Compound	Symmetry	Case	Functional	Remark	Calculated band gap [eV]	measured
RhTaO4	I41md	-	HSE	-	2.7	-
FeO	C2/c	-	r2SCANh	-	1.8	-
HfTaN2	C2/m	no spin	r²SCAN	-	0.0	-
orthorhombic TiNbSbO6	Pna21	-	HSE	-	3.2	-
orthorhombic In5As3Se3	Pmm2	-	HSE	-	0.9	-
monoclinic Mn4FeGa	Cm	-	r²SCAN	-	0.0	-
rhombohedral TlAu31S16	R-3m	-	B3LYP	-	2.7	-
monoclinic SrGeSe2	P21/c	-	HSE	-	2.0	-
rhombohedral CsSbF6	R-3	-	an optimally tuned hybrid with spin-orbit coupling	-	11.0	-
monoclinic LuSb15Br48	Cm	-	HSE06+D3	-	3.5	-
monoclinic AsSe2	C2	-	an optimally tuned hybrid with spin-orbit coupling	-	1.8	-
tetragonal Ca12Al14O33	I-4	start: r²SCAN	GW (G0W0 from r2SCAN)	-	4.0	Ca12Al14O33 (I-43d): band gap = 7.0 eV (stoichiometric insulating C12A7, approximate)
TaV2F	Cmcm	no spin	r²SCAN	-	0.0	-
trigonal Ti4In2CO	P-3m1	-	HSE	-	0.0	-
triclinic Ca2PbSi3O9	P-1	-	DD-r2SCANH with spin-orbit coupling	-	7.0	-
orthorhombic RbTlSe3	Cmc21	-	r2SCANh	-	1.4	-
tetragonal ordered AgIn0.5Ga0.5Te2	I-4	-	DD-RSH-CAM with spin-orbit coupling	-	1.2	AgIn0.5Ga0.5Te2 (alloy, I-42d): band gap = 1.12 eV (film, 295 K, optical absorption edge)
tetragonal Li4HfTe4	I-42m	-	HSE	-	2.9	-
monoclinic Be2PH	Pm	-	HSE	-	3.0	-
monoclinic BaMn3O6	P21/c	-	r2SCAN+U	-	1.0	-
SnIrSe	P21/c	-	HSE	-	0.8	-
CuSbS3	P21/c	-	HSE	-	1.6	-
triclinic Bi16MnTi15O56	P-1	-	HSE	-	3.0	-
monoclinic BiInS2	P21/c	-	HSE	-	0.9	-
Heusler Co2TiAl	-	-	r²SCAN	-	0.0	-
Zn3P2S8	P-4n2	-	HSE	-	3.5	band gap = 3.12 eV (optical)
SiAs4Se8	F-43m	-	G0W0 with spin-orbit coupling	-	1.1	-
orthorhombic ScHf3N	Pmn21	-	r²SCAN	-	0.0	-
orthorhombic SrSn3Se4	Cmmm	-	HSE	-	0.1	-
Mg2ZnSeS2	Cmc21	-	G0W0 with spin-orbit coupling	-	4.5	-
ErWN2	Pnma	-	HSE	4f levels left out	0.0	-
tetragonal PrBi2O4Br	P4/mmm	-	HSE	4f levels left out	2.1	-